Calculated properties

Within GGA-PBE, the (10-10) face of Sc2GaN3 (space group P-3m1) (5.4 Å thin film) is found to have a calculated band gap of 1.99 eV. Within GGA-PBEsol, the (001) face of α-cristobalite SiO2 (space group P41212) (5.3 Å thin film) is found to have an ionization potential of 7.60 eV. When SiO2 (amorphous) is measured, the ionisation energy is 9.4 eV. Within r2SCAN meta-GGA, cubic TiH2 is found to have a density of states within about 0.2 eV of the Fermi level of 0.557 states/eV per atom and a mean Fermi velocity of 1.964 10⁵ m/s. Within MACE-MPA-0 (machine-learned potential), the (100) face of TaWGe2Si2 (space group C2/m) (12.3 Å thin film) is found to have a surface energy of 1.53 J/m². The (0001) surface of β-Ge3N4 (space group P63/m) (4.7 Å film) was studied in HSE06@PBE, where its calculated band gap equals 1.35 eV. Within revPBE, a 2D sheet of CrCl3 is found to have a net moment of 0.75 μB per atom. LuAu2In (space group Fm-3m) was studied in GGA-PBE, where its volume equals 20.8 Å³ per atom. Experimentally, it has a volume of 19.84 Å³/atom (diffraction). Within GGA-PBE, a (0001) slab of FeCo2 (parent-cubic {111} orientation, thickness of about 12 Å, with replacement of the outermost cobalt by manganese) (remark: doubtful) is found to have a density of states within about 0.2 eV of the Fermi level of 1.178 states/eV per atom, a spin polarisation near the Fermi level of -26.94 % and a largest spin moment on one atom of 1.840 μB. Within optB86b-vdW, a sheet of SnPtS2Se2 (space group P2/m) (1 layer) is found to have an electron affinity of 4.89 eV. In3GaSe2S2 (space group Pm) was studied in PET-OMat-S+D3(BJ) (machine-learned potential), where its volume equals 26.5 Å³ per atom. Neutral Va_{In} in InGa3Se4 (space group P3m1) (32-atom supercell at -1% (0001) epitaxial strain) was studied in HSE06 hybrid DFT, where its net spin moment of the cell equals 1 μB and its largest spin moment on one atom equals 0.231 μB. Within r2SCAN meta-GGA, neutral Va_{Sn} (site 2 of 2) in Sn3GeO8 (space group Immm) (24-atom supercell, elemental reference states) is found to have a defect formation energy of 12.12 eV. The (100) face of BaCoNiAs2 (space group I-4m2) (5.9 Å thin film) was studied in DFT-LDA, where its density of states within about 0.2 eV of the Fermi level equals 0.618 states/eV per atom. Within GGA-PBE, the (11-20) face of wurtzite SiGe (7.9 Å film with H-terminated surfaces) is found to have an ionization potential of 4.81 eV. Zn3Cd2HgS6 (space group Pm) was studied in MACE-MPA-0+D3(BJ) (machine-learned potential), where its bulk modulus equals 68 GPa. The (11-20) face of wurtzite CdTe (space group P63mc) (7.0 Å thin film) was studied in Stillinger-Weber (force field), where its surface energy equals 0.55 J/m².